Computed values

| compound | space group | system | experimental value | method | remark | result |
|---|---|---|---|---|---|---|
| Ni3TeO6-type WFeMn2O6 | - | - | - | PBE0 | - | cell volume per atom 11.4 Å3/atom |
| Ni3CuAl3Si5 | R3m | - | - | r2SCAN meta-GGA | - | mass per unit volume 4.66 g cm⁻³; ΔE vs. competing phases 17 meV/atom; cohesive energy (E_coh) 4.73 eV/atom; density of states at the Fermi level 0.20 per eV per atom |
| GeReO4 | C2/m | - | - | HSE06 hybrid DFT | - | calculated bandgap energy 2.49 eV |
| triclinic lithium iron(III) pyrophosphate | #2 | - | - | r²SCAN+U | - | mass per unit volume 3.84 g cm⁻³; ΔE vs. competing phases 221 meV/atom |
| trigonal NiCuYS4 | #156 | - | - | r²SCAN+rVV10 | - | mass per unit volume 4.28 g cm⁻³; cohesive energy (E_coh) 4.67 eV/atom |
| rhombohedral Pd3Mn2S6 | #166 | - | - | r2SCAN meta-GGA | - | compression modulus 46 GPa |
| monoclinic Cu2RuCa3 | #11 | - | - | r2SCAN meta-GGA | - | heat of formation -0.04 eV/atom |
| monoclinic TiPtF7 | #15 | - | - | HSE06+D3 | - | calculated Eg^dir 2.73 eV; mass per unit volume 5.14 g cm⁻³ |
| MoBO3 | R-3c | - | - | HSE06 hybrid DFT | - | cell volume per atom 10.0 Å3/atom |
| MnFe6In4AlO18 | P1 | - | - | r²SCAN+U+rVV10 | - | cell volume per atom 10.8 Å3/atom |
| monoclinic zirconium titanate | #13 | - | - | AFQMC on cohesion (against r²SCAN) | - | auxiliary-field quantum Monte Carlo correction to the cohesive energy -0.03 eV/atom |
| rhombohedral iron diboride | #166 | - | - | r2SCAN meta-GGA | - | total magnetic moment per atom 0.00 μ_B/atom |
| orthorhombic silver iron sulfide | #33 | - | AgFeS2 (I-42d): volume = 20.62 Å³/atom (diffraction) | r2SCAN meta-GGA | - | cell volume per atom 20.9 Å3/atom |
| rhombohedral ZrScN | #160 | - | - | r2SCAN meta-GGA | - | cell volume per atom 15.6 Å3/atom |
| monoclinic Ba4GeC3 | #12 | - | - | a learned potential, on a structure that the potential relaxed and DFT didn't | - | MLIP-relaxed volume (no DFT relaxation) 29.85 Å3/atom; formation energy from a machine-learning potential on its own relaxed structure without DFT relaxation -0.279 eV/atom; energy relative to competing phases from a machine-learning potential, on a geometry optimized with the potential but not with DFT 14 meV/atom |
| tetragonal Ta3AlN6 | #115 | - | - | r2SCAN meta-GGA | - | mass per unit volume 9.55 g cm⁻³; ΔE vs. competing phases 315 meV/atom; cohesive energy (E_coh) 6.65 eV/atom |
| rhombohedral BeSiF6 | #148 | - | - | r2SCAN meta-GGA | - | heat of formation -3.33 eV/atom |
| monoclinic Mo6AgTe6 | #12 | - | - | r²SCAN+rVV10 | - | mass per unit volume 7.38 g cm⁻³; ΔE vs. competing phases -8 meV/atom; cohesive energy (E_coh) 4.41 eV/atom; density of states at the Fermi level 0.28 per eV per atom |
| ScVO3 | Pnma | - | - | r²SCAN+U | - | compression modulus 202 GPa |
| trigonal CrV8Hf3 | #156 | - | - | r2SCAN meta-GGA | - | heat of formation 0.05 eV/atom |
| hexagonal CrTmGe | #187 | - | - | r2SCAN meta-GGA | 4f moments left out | total magnetic moment per atom 0.00 μ_B/atom |
| cubic PtTiSb | #216 | - | - | r²SCAN+rVV10 | - | mass per unit volume 10.09 g cm⁻³; cohesive energy (E_coh) 5.33 eV/atom; density of states at the Fermi level 0.94 per eV per atom |
| monoclinic NbIn2O5 | #15 | - | - | r2SCAN meta-GGA | - | mass per unit volume 6.31 g cm⁻³; ΔE vs. competing phases 26 meV/atom; cohesive energy (E_coh) 5.42 eV/atom |
| orthorhombic Ni2CoZrP | #59 | - | - | r²SCAN+rVV10 | the magnetic order is undecided | total magnetic moment per atom 0.50 μ_B/atom |
| orthorhombic Al3B2 | #47 | spin polarisation off | - | r2SCAN meta-GGA | - | heat of formation 0.09 eV/atom |
| monoclinic ZnHg2O3 | #9 | - | - | r²SCAN+rVV10 | - | mass per unit volume 9.78 g cm⁻³; ΔE vs. competing phases 63 meV/atom; cohesive energy (E_coh) 2.74 eV/atom |
| FeV(BO3)2 | R-3 | - | - | HSE06 hybrid DFT | - | calculated Eg^dir 2.56 eV; mass per unit volume 4.17 g cm⁻³; ΔE vs. competing phases 2 meV/atom |
| monoclinic HgBrF2 | #14 | - | - | HSE06 hybrid DFT | - | calculated Eg^dir 2.08 eV |
| Ga3SbAs2 | I222 | - | - | r²SCAN+rVV10 | - | cell volume per atom 24.4 Å3/atom |
| monoclinic MgSi2Se5 | #12 | - | - | r²SCAN+rVV10 | - | cell volume per atom 25.9 Å3/atom |
| orthorhombic Pd3Mn2Li | #47 | - | - | r2SCAN meta-GGA | - | total magnetic moment per atom 0.00 μ_B/atom |
| orthorhombic Zn3MgS4 | #26 | - | - | r2SCAN meta-GGA | - | cell volume per atom 21.1 Å3/atom |